DFT results

1. Sn2ZrHfS8 in P3m1: PET-OMAD-S+D3(BJ) (machine-learned potential) V/N 20.9 Å³ per atom
2. GeSi4 in R-3m, under uniaxial strain of -0.75% in the [1-100] direction: PET-MAD-S 1.6 (machine-learned potential) V/N 20.6 Å³ per atom
3. hexagonal close-packed aluminium: DFT (LDA) V/N 15.9 Å³ per atom [observed: Al (Fm-3m): volume 16.41 Å³/atom (diffraction)]
4. hexagonal cadmium(II) telluride: Stillinger-Weber (force field) V/N 34.4 Å³ per atom [observed: CdTe (F-43m): volume 34.01 Å³/atom (diffraction)]